Calculated properties

According to GW (G0W0@PBE), Na2MgF4 (space group I4/mmm) has a computed energy band gap of 10.16 eV.
According to DFT (PBEsol), Ba2HfPbO6 (space group Cmmm) (on the lattice of Sr2HfPbO6) has a computed energy band gap of 0.84 eV.
At the WC level, O4 Si1 Sn1 (space group #5) (under uniaxial strain of -3% in the [001] direction) shows a computed energy band gap of 2.88 eV.
According to HSE06@PBE, a sheet of W2Se3S (+2% biaxial strain in its plane) has a computed energy band gap of 1.82 eV.
According to DFT (PBEsol), As1 In2 Sb1 (space group #115) (+2% isotropic strain within the (001) plane) has a computed energy band gap of 0.00 eV. In experiments on InAs0.50Sb0.50 (alloy, zinc blende, F-43m), the band gap is 0.11 eV (film, 5 K, magneto-infrared transmission).
According to DFT (r2SCAN), C1 Mo1 N1 Ru1 (space group #187) (under an applied pressure of 2 GPa) has a computed energy band gap of 0.00 eV.
According to PBE+rVV10L, Al2 O6 Pb1 Zr1 (space group #44) (-4.5% biaxial (010) strain at constant perpendicular cell length) has a computed energy band gap of 2.01 eV.
According to PBE+D3, CuSe (space group P4/nmm) (+0.8% biaxial strain in the (001) plane) has a computed energy band gap of 0.00 eV.
At the GW (G0W0@PBE) level, Al2 In1 O6 Sc1 (space group #164) (under an applied pressure of 9 GPa) shows a computed energy band gap of 5.09 eV.
At the HSE06@PBE level, M'-YTaO4 shows a computed energy band gap of 5.97 eV. In experiments on YTaO4 (P2/c), the band gap is 5.1 eV (powder, absorption edge and luminescence excitation).
At the vdW-DF-cx level, hcp Mg (-1.6% isotropic strain within the (11-20) plane) shows a computed energy band gap of 0.00 eV. In the lab, unstrained Mg (P63/mmc) shows a band gap of 0 eV (a metal, no gap).
At the HSE06@PBE level, Ga1 In3 P4 (space group #215) shows a computed energy band gap of 1.61 eV. Measurements on In0.75Ga0.25P (P63mc) find a band gap of 1.6 eV (nanostructure, 10 K, photoluminescence assigned to band-to-band emission).